compound  symmetry  case  method  result  lab value
orthorhombic Ta3MoCo2  Fmm2  (110) surface, 4.3 Å film  DFT (PBE)  surface energy γ 2.71 J m⁻²  -
trigonal In2AlN3  P3m1  neutral N vacancy (site 6 of 6), 36-atom cell, from the pure elements  MACE-MPA-0 (machine-learned potential)  defect formation enthalpy ΔHf 3.24 eV  -
CaO  -  (001)-oriented film, about 14 Å thick, with Sr for the outermost Ca  RPBE  computed electronic band gap 1.69 eV  -
fcc Pd  -  (110) surface, 9.6 Å film  DFT (PBEsol)  WF 5.00 eV  work function = 5.07 eV ((110) face, from a review of measurements)